{"formula": "La2HgTe", "sg": "I4/mmm", "xc": "r2SCAN+rVV10", "largest local moment [μB]": 0.16, "saturation magnetization [T]": 0.00, "magnitude of the spin polarization at the Fermi level [%]": 0.0, "energy gain of the FM state over the most stable alternative spin configuration [meV per magnetic atom]": -43.7}
{"formula": "PrMgNi4", "sg": "F-43m", "xc": "r2SCAN", "remark": "4f moments left out", "largest local moment [μB]": 0.23, "saturation magnetization [T]": 0.09, "magnitude of the spin polarization at the Fermi level [%]": 51, "energy gain of the FM state over the most stable alternative spin configuration [meV per magnetic atom]": 6}
{"formula": "YCoH3", "sg": "Pm-3m", "xc": "r2SCAN", "largest local moment [μB]": 0.84, "saturation magnetization [T]": 0.00, "magnitude of the spin polarization at the Fermi level [%]": 0.0, "energy gain of the FM state over the most stable alternative spin configuration [meV per magnetic atom]": -66}
{"formula": "USnTe", "sg": "P4/nmm", "xc": "r2SCAN+rVV10", "largest local moment [μB]": 2.47, "saturation magnetization [T]": 0.00, "magnitude of the spin polarization at the Fermi level [%]": 0.0, "energy gain of the FM state over the most stable alternative spin configuration [meV per magnetic atom]": -12}
{"formula": "sodium trifluoromanganate", "sg": "Pnma", "xc": "r2SCAN+U", "largest local moment [μB]": 4.25, "saturation magnetization [T]": 0.00, "energy gain of the FM state over the most stable alternative spin configuration [meV per magnetic atom]": -22}
{"formula": "YCd2", "sg": "P6/mmm", "xc": "r2SCAN", "remark": "the magnetic order is undecided", "largest local moment [μB]": 0.08, "saturation magnetization [T]": 0.02, "magnitude of the spin polarization at the Fermi level [%]": 21, "energy gain of the FM state over the most stable alternative spin configuration [meV per magnetic atom]": 1}
{"formula": "AlWO4", "sg": "C2/m", "xc": "r2SCAN", "largest local moment [μB]": 0.34, "saturation magnetization [T]": 0.00, "energy gain of the FM state over the most stable alternative spin configuration [meV per magnetic atom]": -24.7}
{"formula": "Sr2AgAuGe2", "sg": "P-6m2", "xc": "PBE", "largest local moment [μB]": 0.07, "saturation magnetization [T]": 0.04, "magnitude of the spin polarization at the Fermi level [%]": 40, "energy gain of the FM state over the most stable alternative spin configuration [meV per magnetic atom]": 14}
{"formula": "chromium diphosphide", "sg": "Pnnm", "xc": "r2SCAN", "largest local moment [μB]": 2.21, "saturation magnetization [T]": 0.00, "energy gain of the FM state over the most stable alternative spin configuration [meV per magnetic atom]": -131}
{"formula": "Lu2Al", "sg": "I4/mcm", "xc": "r2SCAN+rVV10", "largest local moment [μB]": 0.14, "saturation magnetization [T]": 0.12, "magnitude of the spin polarization at the Fermi level [%]": 1, "energy gain of the FM state over the most stable alternative spin configuration [meV per magnetic atom]": 5}
{"formula": "SrLaSb", "sg": "I4/mmm", "xc": "r2SCAN+rVV10", "largest local moment [μB]": 0.19, "saturation magnetization [T]": 0.08, "magnitude of the spin polarization at the Fermi level [%]": 7}
{"formula": "Ti2Ga", "sg": "I4/mcm", "xc": "r2SCAN", "largest local moment [μB]": 0.44, "saturation magnetization [T]": 0.00, "magnitude of the spin polarization at the Fermi level [%]": 0.0, "energy gain of the FM state over the most stable alternative spin configuration [meV per magnetic atom]": -10}
{"formula": "Ni2ZrN2", "sg": "P-3m1", "xc": "r2SCAN", "largest local moment [μB]": 0.87, "saturation magnetization [T]": 0.00, "magnitude of the spin polarization at the Fermi level [%]": 0.0, "energy gain of the FM state over the most stable alternative spin configuration [meV per magnetic atom]": -25}
{"formula": "NbP3", "sg": "Pnma", "xc": "r2SCAN", "largest local moment [μB]": 0.64, "saturation magnetization [T]": 0.00, "magnitude of the spin polarization at the Fermi level [%]": 0.0, "energy gain of the FM state over the most stable alternative spin configuration [meV per magnetic atom]": -39}
{"formula": "K2PdPt", "sg": "Pmma", "xc": "optB86b-vdW", "remark": "the magnetic order is undecided", "largest local moment [μB]": 0.20, "saturation magnetization [T]": 0.02, "magnitude of the spin polarization at the Fermi level [%]": 9, "energy gain of the FM state over the most stable alternative spin configuration [meV per magnetic atom]": 3}
{"formula": "HgNb3S6", "sg": "P-6m2", "xc": "r2SCAN", "largest local moment [μB]": 0.41, "saturation magnetization [T]": 0.00, "magnitude of the spin polarization at the Fermi level [%]": 0.0, "energy gain of the FM state over the most stable alternative spin configuration [meV per magnetic atom]": -8}
{"formula": "LiTcO3", "sg": "Pm-3m", "xc": "r2SCAN", "largest local moment [μB]": 0.68, "saturation magnetization [T]": 0.00, "magnitude of the spin polarization at the Fermi level [%]": 0.0, "energy gain of the FM state over the most stable alternative spin configuration [meV per magnetic atom]": -30}
{"formula": "SrYbNi2P2", "sg": "P6_3/mmc", "xc": "r2SCAN", "largest local moment [μB]": 0.38, "saturation magnetization [T]": 0.00, "magnitude of the spin polarization at the Fermi level [%]": 0.0, "energy gain of the FM state over the most stable alternative spin configuration [meV per magnetic atom]": -7}
{"formula": "ThCoIn5", "sg": "P4/mmm", "xc": "r2SCAN", "largest local moment [μB]": 0.91, "saturation magnetization [T]": 0.00, "magnitude of the spin polarization at the Fermi level [%]": 0.0, "energy gain of the FM state over the most stable alternative spin configuration [meV per magnetic atom]": -14}
{"formula": "Mn3Pd3Ge2As", "sg": "P-62m", "xc": "r2SCAN", "largest local moment [μB]": 3.89, "saturation magnetization [T]": 0.88, "magnitude of the spin polarization at the Fermi level [%]": 6, "energy gain of the FM state over the most stable alternative spin configuration [meV per magnetic atom]": 75}
{"formula": "ScNi4SnH", "sg": "F-43m", "xc": "r2SCAN", "remark": "the magnetic order is undecided", "largest local moment [μB]": 0.12, "saturation magnetization [T]": 0.05, "magnitude of the spin polarization at the Fermi level [%]": 12, "energy gain of the FM state over the most stable alternative spin configuration [meV per magnetic atom]": 1.8}
{"formula": "ScCoGe", "sg": "P-62m", "xc": "r2SCAN", "remark": "the magnetic order is undecided", "largest local moment [μB]": 1.50, "saturation magnetization [T]": 0.00, "magnitude of the spin polarization at the Fermi level [%]": 0.0, "energy gain of the FM state over the most stable alternative spin configuration [meV per magnetic atom]": -36}
{"formula": "TiCd", "sg": "P4/nmm", "xc": "r2SCAN", "largest local moment [μB]": 0.53, "saturation magnetization [T]": 0.00, "magnitude of the spin polarization at the Fermi level [%]": 0.0, "energy gain of the FM state over the most stable alternative spin configuration [meV per magnetic atom]": -4}
{"formula": "Zr2Se3", "sg": "R3m", "xc": "r2SCAN+D4", "remark": "the magnetic order is undecided", "largest local moment [μB]": 0.36, "saturation magnetization [T]": 0.17, "magnitude of the spin polarization at the Fermi level [%]": 37, "energy gain of the FM state over the most stable alternative spin configuration [meV per magnetic atom]": 2}
{"formula": "Mn8Al3B6", "sg": "Cmmm", "xc": "r2SCAN", "remark": "the magnetic order is undecided", "largest local moment [μB]": 3.20, "saturation magnetization [T]": 0.00, "magnitude of the spin polarization at the Fermi level [%]": 0.0, "energy gain of the FM state over the most stable alternative spin configuration [meV per magnetic atom]": -13}
{"formula": "Li3UO4", "sg": "I4/mmm", "xc": "HSE06", "largest local moment [μB]": 0.81, "saturation magnetization [T]": 0.00, "energy gain of the FM state over the most stable alternative spin configuration [meV per magnetic atom]": -2}
{"formula": "CeFeB4", "sg": "Cmmm", "xc": "r2SCAN", "largest local moment [μB]": 1.87, "saturation magnetization [T]": 0.00, "magnitude of the spin polarization at the Fermi level [%]": 0.0, "energy gain of the FM state over the most stable alternative spin configuration [meV per magnetic atom]": -6}
{"formula": "Cu2TiS4", "sg": "P-3m1", "xc": "r2SCAN", "remark": "the magnetic order is undecided", "largest local moment [μB]": 0.50, "saturation magnetization [T]": 0.06, "magnitude of the spin polarization at the Fermi level [%]": 68, "energy gain of the FM state over the most stable alternative spin configuration [meV per magnetic atom]": 0.0}
{"formula": "TiNiBe4", "sg": "F-43m", "xc": "r2SCAN", "largest local moment [μB]": 0.84, "saturation magnetization [T]": 0.40, "magnitude of the spin polarization at the Fermi level [%]": 74, "energy gain of the FM state over the most stable alternative spin configuration [meV per magnetic atom]": 140}
{"formula": "RbCrSe2", "sg": "R-3m", "xc": "r2SCAN+rVV10", "remark": "the magnetic order is undecided", "largest local moment [μB]": 3.00, "saturation magnetization [T]": 0.36, "energy gain of the FM state over the most stable alternative spin configuration [meV per magnetic atom]": 0.0}
{"formula": "KFeF3", "sg": "Ibam", "xc": "r2SCAN+U", "largest local moment [μB]": 3.42, "saturation magnetization [T]": 0.00, "energy gain of the FM state over the most stable alternative spin configuration [meV per magnetic atom]": -36, "measured": "KFeF3 (Pm-3m): ordered moment = 4.42 μB (for Fe)"}
{"formula": "Zn2Fe(PO4)2", "sg": "P-3", "xc": "r2SCAN+U", "remark": "the magnetic order is undecided", "largest local moment [μB]": 3.54, "saturation magnetization [T]": 0.30, "energy gain of the FM state over the most stable alternative spin configuration [meV per magnetic atom]": 0.0}